Computed values

crystal	space group	system	theory	remark	result	experiment
Cl1 Cu1	Fm-3m	-	PBEsol+D3(BJ)	-	compression modulus 82 GPa	Cl1 Cu1 (F-43m): bulk modulus 38.1 GPa (powder, high-pressure neutron diffraction)
Ni3 Pd2	Immm	AFM stacking of FM (110) layers	DFT (PBE)	-	crystallographic density D_x 10.09 g/cm3; mean NN distance 2.502 angstrom	-
Li1 Na2 O4 Sb1	P-6m2	-	DFT (PBEsol)	-	cell volume per atom 13.0 Å³ per atom	-
Al1 Nb1 O4	P21	-	DFT (PBEsol)	-	a 4.890 angstrom; b 4.722 angstrom; c-axis lattice parameter 5.119 angstrom; crystallographic density D_x 5.208 g/cm3; mean NN distance 1.902 angstrom; conventional unit-cell parameter β 97.28 °	-
CaAgAs	P-62m	+0.8% biaxial strain in the (0001) plane	PBE+D3(BJ)	without LO-TO splitting	highest-frequency Γ mode without LO–TO splitting 240 1/cm	-
Hf1 N3 Ti1 Zr1	P3m1	fixed HfZrVN3 cell	DFT (PBEsol)	-	mean NN distance 2.171 angstrom; Ti-site bond length averaged over the 6 nearest neighbours 2.141 angstrom	-
ordered Mg0.6Zn0.4S	I4/mmm	-	PBE+D3(BJ)	-	theoretical min. direct gap 1.398 eV	-
Cd2 S3 Se2 Zn3	R3m	-	DFT (PBE)	-	conduction-band effective mass 0.11 m_0	-
antifluorite Li2Se	-	-	RPBE+D3	-	lowest optical-branch frequency at the BZ center (negative for an imaginary mode) 286.8 1/cm; relative permittivity ε_r (electronic contribution, averaged over directions) 4.317; static refractive index n(0) averaged over directions 2.078; double refraction (n_e − n_o) 0.000	-
vacancy-ordered double perovskite K2PtBr6	-	under +1.2% shear between [110] and [001]	r2SCAN meta-GGA	-	hole effective mass m_h* harmonically averaged over directions 1.107 m_0; energy difference ΔE with respect to the unstrained lattice 0.136 meV atom⁻¹; shear stress τ 0.118 GPa	-
Al1 Li1 O6 Zr2	P4/mmm	-	DFT (PBEsol)	-	cell volume per atom 13.1 Å³ per atom	-
Pd1 Si4 Ti3	Pm	(001)-plane biaxial strain: +2%	r2SCAN meta-GGA	-	a 5.038 angstrom; b 3.742 angstrom; c-axis lattice parameter 6.367 angstrom; crystallographic density D_x 5.013 g/cm3; mean NN distance 2.499 angstrom; shortest Pd–neighbor distance in the first coordination shell 2.534 angstrom	-
Ca2RuTaO6	P4/mmm	on the lattice of Sr2RuTaO6	DFT (PBE)	-	theoretical band-gap energy 0.00 eV	-
Cu1 O2 Sn1	-	2D form	DFT (PBEsol)	-	DOS near E_F (about ±0.2 eV) 0.234 states/eV per atom	-
S1 Se1 Sn1	P-3m1	-	PBE0@PBE	-	theoretical band-gap energy 1.86 eV	S1 Se1 Sn1 (alloy, P-3m1): band gap 1.59 eV (nanostructure, diffuse reflectance)
Ga1 In3 S1 Se3	-	2D form, both in-plane lattice constants changed by +0.75%	DFT (PBEsol)	-	electron affinity χ 4.54 eV	-